Calculated properties

PBEsol gives Li substituting for Ga in D019 GaFe₃ (1 of 6 replaced) a lattice constant a of 5.086 angstrom, a cell parameter along the c axis of 4.101 angstrom, a mean dopant–neighbour distance over the 12 closest atoms of 2.541 angstrom and a per-atom volume change ΔV/V_0 of -0.520 %.

OFR2 gives a neutral vacant Pt site (site 1 of 4) in monoclinic Pt₄MoHfSi₆ in Pm (24-atom supercell) a D(E) averaged from about 0.4 eV below to about 0.4 eV above E_F of 0.304 states/eV per atom.

PBEsol predicts that tetragonal Al₄NiIrRu₄ (110) in P4mm (slab thickness = 4.1 Å) has a D(E) averaged from about 0.2 eV below to about 0.2 eV above E_F of 1.225 states/eV per atom.

HSE06 predicts that tetragonal AgMg₃Sr₄ (110) in P4/mmm (slab thickness = 5.7 Å) has a vacuum work function of 2.62 eV.

MACE-MPA-0 (machine-learned potential) predicts that Y4ScCu5 in P4/mmm has a single-crystal elastic constant C44 of 41.70 GPa, a Poisson's ratio from the Hill-averaged bulk and shear moduli of 0.284, a longitudinal wave speed c_L in a polycrystal of 4.595 km s⁻¹, a transverse wave speed c_T in a polycrystalline solid of 2.524 km s⁻¹ and a Debye temperature from elastic constants of 305.9 K.

HSE06 gives monoclinic Cd₂BaCs₂O₄ (010) in C2/m (slab thickness = 7.9 Å) an ionization energy of 4.19 eV.

SCAN gives orthorhombic Al₂PSb in Pmn2₁ a calculated E_gap of 0.74 eV.

HSE03 gives orthorhombic Mn₂SrSiGe in Cmcm a net magnetization of 1.63 μ_B/atom.

HSE06 predicts that half-Heusler ZnLiAs has a lattice constant a of 5.932 angstrom, a D_calc of 4.684 g/cm³, a mean nearest-neighbor separation of 2.569 angstrom and a minimum interatomic distance of 2.569 angstrom. Experiment gives it a = 5.94 Å (powder) and a density of 4.58 g/cm³ (zincblende).

PBEsol predicts that orthorhombic Cu₃NiCo₃ (010) in Imm2 (slab thickness = 8.7 Å) has a vacuum work function of 4.77 eV.

r2SCANh gives Cl substituting for F (next to 1 Sc) in orthorhombic CoAg₂ScF₇ in Imma (1 of 28 replaced) (remark: not the ground state) a calculated width of the largest electronic gap close to E_F of 2.412 eV, a net spin magnetisation per cell of 12 Bohr magnetons and a highest spin magnetic moment among all atomic sites of 2.721 Bohr magnetons.

r2SCAN gives MgHf4InC2 in P-6m2 a D(E) averaged from about 0.4 eV below to about 0.4 eV above E_F of 0.422 states/eV per atom.

PBEsol gives Cd substituting for Cu in CuCNS in P63mc (1 in 8) a substitution energy E_sub of 1.76 eV.

PBEsol gives hexagonal InCu₆Ag in P6̄m2 a D(E) averaged from about 0.4 eV below to about 0.4 eV above E_F of 0.266 states/eV per atom.

MACE-MPA-0 (machine-learned potential) predicts that S substituting for C in AlNb₂C MAX phase (1 of 8 replaced) has a substitution energy E_sub of 1.33 eV.

r2SCAN predicts that trigonal Al₆Cu₂CoRh in P3m1 has a D(E) averaged from about 0.4 eV below to about 0.4 eV above E_F of 0.328 states/eV per atom.

r2SCAN gives a neutral vacant Zr site (site 1 of 3) in rhombohedral TiZr₆C₇ in R3̄m (42-atom host supercell, chemical potentials taken from the elemental phases) an energy of formation of 9.55 eV.

LDA predicts that Ru substituting for Rh (site 2 of 2) in HfNbRh6 in P-6m2 (1 in 18) has a D(E) averaged from about 0.4 eV below to about 0.4 eV above E_F of 0.875 states/eV per atom.

PET-OMAD-S (machine-learned potential) predicts that monoclinic PdCsBr₃ (110) in C2/c (slab thickness = 6.3 Å) has a surface formation energy of 0.09 J/m².

PBEsol gives trigonal Ir₂RuSi₂ in P3̄m1 a volume of 13.9 Å^3/atom.

PET-OMat-S (machine-learned potential) gives orthorhombic MoV₂Ti₃ in Cmmm (remark: not the ground state) a formation energy of 0.05 eV/atom.

r2SCAN+SOC predicts that a neutral Pd-on-Rh antisite (next to 3 In, 1 Pd, 3 Rh and 4 Y) in Y2Rh3PdIn2 in P3m1 (32-atom cell, from the pure elements) has an energy of formation of -0.48 eV.

r2SCAN+rVV10+SOC gives orthorhombic Ga₂Ca₂O₅ in Ima2 a calculated width of the largest electronic gap close to E_F of 2.997 eV and a calculated ε(lowest unoccupied) − ε(highest occupied) of 2.997 eV.

mTASK gives orthorhombic Pb₂SrSe₃ in Immm an electron effective mass of 0.22 m0.

PBEsol gives the (100) surface of MgC2 in P42/mnm (7.8 Å film) an ionization energy of 6.18 eV.

TPSS predicts that cubic SnTi₃ in Pm3̄m has a D(E) averaged from about 0.4 eV below to about 0.4 eV above E_F of 1.494 states/eV per atom.

WC gives Mg2PtSn in P4/mmm (remark: doubtful) a D(E) averaged from about 0.2 eV below to about 0.2 eV above E_F of 0.324 states/eV per atom.

r2SCAN gives rhombohedral AgNiPt₂ in R3̄m a volume of 14.8 Å^3/atom.

SevenNet-0+D3(BJ) (machine-learned potential) gives a neutral vacant Se site (next to 6 In) in trigonal Bi₂In₂Se₅ in P3̄m1 (36-atom host supercell, chemical potentials taken from the elemental phases) an energy of formation of 1.36 eV.

PBEsol predicts that rhombohedral Ga₄CuIr₂Sr (112̄0) in R3̄m (slab thickness = 6.3 Å) has a D(E) averaged from about 0.2 eV below to about 0.2 eV above E_F of 0.548 states/eV per atom.

rev-vdW-DF2 gives monoclinic FeAlY₂I₂ in Cm a net magnetization of 0.09 μ_B/atom.

HSE06 predicts that tetragonal RhTa (101) in P4/mmm (slab thickness = 18.2 Å) has a vacuum work function of 4.47 eV.